DFT results

Within PET-OMat-S (machine-learned potential), ordered Si0.5Ge0.5 (Cm) is found to have a volume of 22.0 Å³/atom. MnFeCo2 (P4/mmm) was studied in MEAM (force field) (remark: without LO-TO splitting), where its highest Γ-point phonon frequency equals 283 cm^-1. Within SevenNet-0 (machine-learned potential), Ta2GaAl (Pmmm) (-2.25% biaxial strain in the (001) plane, other dimensions held) (remark: doubtful: it relaxed to a cell whose proportions differ from the given one's by over 8%) is found to have a strain-induced change in total energy of 18.78 meV/atom and a mean biaxial stress (tension positive) of -8.470 GPa. Within PBE, WSO6 (P4/mmm) is found to have a B_0 of 160 GPa. Within PBEsol, SiCO4 (P2) (+1.5% biaxial strain in the (001) plane) is found to have a strain-induced change in total energy of 2.693 meV/atom and a mean biaxial stress (tension positive) of 2.929 GPa. A nanosheet of MnP2GeS6 was studied in PBE, where its CBM depth below vacuum equals 4.51 eV. Within LAK, ordered Sn0.75Ge0.25O2 (P2) (remark: doubtful) is found to have a m_h* (harmonic average over directions) of 2.484 m₀. Within Tersoff (force field), Ge5Si (P3m1) (at 1 GPa) (remark: without LO-TO splitting) is found to have a highest Γ-point phonon frequency of 432 cm^-1. Within MACE-MPA-0 (machine-learned potential), Ba3ZrTi2O9 (Pmm2) (+1% uniaxial strain along [001]) is found to have a volume of 14.3 Å³/atom. Ba2ZrTiO6 (P4/mmm) (at 6 GPa) was studied in rigid-ion Morse (force field), where its volume equals 13.4 Å³/atom. ordered SrHf0.5Zr0.5O3 (Pmm2) was studied in PBEsol, where its formation energy from the elements equals -3.40 eV/atom. Within AM05, B1 sodium iodide (-0.5% biaxial strain in the (111) plane) is found to have a calculated direct band gap of 3.648 eV. In experiments on unstrained NaI (Fm-3m), the band gap is 5.9 eV (at an uncertain temperature). ordered Mg0.5Hg0.5S (P4/mmm) was studied in PET-MAD-S 1.6 (machine-learned potential) (remark: without LO-TO splitting), where its highest Γ-point phonon frequency equals 269 cm^-1. Within rev-vdW-DF2, GeBi4Te7 (P-3m1) (+1% biaxial strain in the (0001) plane) is found to have a lattice parameter a of 4.433 Å, a unit-cell edge length c of 23.72 Å, a mass per unit volume of 7.411 g/cm^3, a mean nearest-neighbour (NN) spacing of 3.093 Å, a shortest Bi nearest-neighbour distance of 3.091 Å and a longest Bi–X distance (X = first-shell neighbor) of 3.284 Å. Experiment gives unstrained GeBi4Te7 (P-3m1) a = 4.353, c = 23.939 Å (300 K, powder XRD). Experiment gives unstrained GeBi4Te7 (hexagonal, P-3m1) a density of 7.61 g/cm³. Within PBE, A15 triniobium aluminide (remark: doubtful: it includes the strain energy of another functional's geometry) is found to have a formation energy from the elements of -0.17 eV/atom. When it is measured, the formation enthalpy is -77 kJ/mol (powder, 298 K, Knudsen effusion vapour pressure). Within RPBE, SnZn2O3 (Cm) is found to have a calculated E_g of 1.34 eV.